Calculated properties

Ta$_{2}$N (tantalum nitride) (space group P-31m, #162), +2.4% uniaxial deformation along [1-100] by PET-MAD-S 1.6 (machine-learned potential) → strain energy E$_{s}$ 6.001 meV per atom, uniaxial stress (+ tensile, − compressive) 6.009 GPa
Zr6VSb2 (space group P-62m) by GGA-PBEsol → B$_{0}$ 116 GPa
TiCoPtAl intermetallic (space group Pmma, #51), +1.5% uniaxial deformation along [010] by HSE → near-Fermi-level density of states (DOS, window half-width ≈ 0.2 eV) 0.288 states/eV per atom
Hg$_{4}$Cd$_{3}$Se$_{2}$Te$_{5}$ (space group R3m, #160) by PET-OMAD-S (machine-learned potential) → second-order elastic constant C$_{44}$ 10.54 GPa, Poisson's ratio (Hill) 0.367, speed of sound (longitudinal, polycrystalline) 2.901 km/s, polycrystalline transverse sound velocity 1.329 km/s, Debye temperature from elastic constants 139.4 K
ZnV2O6 (space group C2) by HSE → calculated E$_{g}$^dir 4.121 eV, median optical excitation energy 7.210 eV; vs expt.: ZnV2O6 (C2/m): smallest direct gap 2.6 eV (powder, diffuse reflectance)
Y$_{4}$HfAu$_{5}$ intermetallic (space group P4/mmm, #123) by TASK → calculated E$_{g}$ 0.00 eV
NbSe2Cl2, sheet, +2% uniaxial strain in its plane, at right angles to a shortest lattice vector, other dimensions held by HLE17 → ionization potential 6.87 eV
IrO$_{2}$ (iridium oxide) (space group Pa-3, #205), (001) biaxial strain, ε$_{∥}$ = +3%, ε$_{⊥}$ = 0 by GGA-PBEsol → near-Fermi-level density of states (DOS, window half-width ≈ 0.4 eV) 0.647 states/eV per atom, strain energy E$_{s}$ 36.40 meV per atom, average in-plane stress (tensile positive) 19.25 GPa
Mn2RuInN (space group P4/mmm) by SCAN (remark: doubtful) → heat of formation -0.19 eV atom⁻¹
Sc$_{3}$Ni$_{2}$Ag intermetallic (space group P4/mmm, #123) by OFR2 → near-Fermi-level density of states (DOS, window half-width ≈ 0.2 eV) 0.713 states/eV per atom
Sn$_{6}$Ge$_{5}$Si (space group P3m1, #156), -2.4% (0001) biaxial strain by GFN1-xTB (tight binding) → strain energy E$_{s}$ 8.284 meV per atom, average in-plane stress (tensile positive) -1.899 GPa
AuNaS (gold sodium sulfide) (space group Cmcm, #63) by GGA-PBEsol → G$_{H}$ 8.03 GPa, E$_{VRH}$ 21.48 GPa, Poisson's ratio (Hill) 0.337, speed of sound (longitudinal, polycrystalline) 2.308 km/s, polycrystalline transverse sound velocity 1.143 km/s
M'-YTaO$_{4}$ (space group P2/c, #13) by HSE06+BSE → binding energy E$_{bind}$ of the lowest momentum-direct exciton 1.130 eV, E$_{opt}$ (first bright exciton) 5.499 eV, BSE refractive index at 589 nm 2.183
WNi intermetallic (space group Pmma, #51) by r²SCAN → heat of formation 0.08 eV atom⁻¹
C$_{6}$H$_{4}$ClNO$_{2}$ (space group P-1, #2), under 3 GPa by HSE06+D3 → calculated E$_{g}$ 4.25 eV
ordered ScZr$_{0.5}$Ti$_{0.5}$Co$_{2}$ (space group P4/mmm, #123), +3.6% (100) biaxial strain by r2SCAN+rVV10 (remark: doubtful) → near-Fermi-level density of states (DOS, window half-width ≈ 0.2 eV) 0.403 states/eV per atom, spin polarization P close to the Fermi level 60.19 %, largest on-site spin moment 1.353 μ_B, strain energy E$_{s}$ 28.45 meV per atom, average in-plane stress (tensile positive) 7.894 GPa